Simulation summary

NiTa₄ [I4/m]
functional: PET-OMat-S (machine-learned potential)
GH: 42.62 GPa
Young's modulus (Voigt–Reuss–Hill average): 119.2 GPa
C11: 235.3 GPa
C12: 161.8 GPa
C13: 177.6 GPa
C33: 254.7 GPa

B19 MoIr [Pmma]
functional: optB86b-vdW
volume: 14.8 A^3/atom
lab value: volume = 14.64 Å³/atom (diffraction)

MnNiSb₂ [P3̄m1]
functional: AM05
remark: not the ground state; doubtful: it includes the strain energy of another functional's geometry
ΔHf: -0.08 eV atom⁻¹

HgSnBi2 [Pm-3m]
functional: DFT-PBEsol
near-Fermi-level density of states (DOS, window half-width ≈ 0.4 eV): 0.567 states/eV per atom
Γ-point frequency of the computational cell's topmost phonon branch: 92.30 cm-1
energy relative to the Fm3̄m ordering: 6.665 meV per atom

Rb4KH5 [R-3m]
functional: SevenNet-0 (machine-learned potential)
frequency of the lowest Γ-point optical mode (negative values denote imaginary frequencies): 31.32 cm-1

Gd3NbO7 [C2221], at 15 GPa
functional: DFT-r2SCAN
volume: 12.6 A^3/atom

BaGa₂MgZn [F222]
functional: DFT-r2SCAN
mass density: 5.145 g/cm³
mean distance to the closest neighbouring atom: 2.824 Å
unit-cell parameter a: 6.501 Å
b-axis length: 11.17 Å
unit-cell parameter c: 19.54 Å

AuHf₄In₃ [I4/mmm]
functional: PET-OMat-S (machine-learned potential)
ΔHf: -0.22 eV atom⁻¹

Gd6Cu2ZnAg3 [I4mm]
functional: DFT-r2SCAN
magnetic moment: 3.74 μB per atom

CGaOY [R3̄m], using the YAlCO cell parameters
functional: DFT-HSE06
calculated VBM–CBM gap: 1.61 eV

TiPt2SSe5 [P3m1], +2% biaxial strain in the (0001) plane
functional: rev-vdW-DF2
volume: 21.1 A^3/atom

double perovskite Cl₆Cs₂KTb
functional: DFT-PBEsol
magnetic moment: 0.60 μB per atom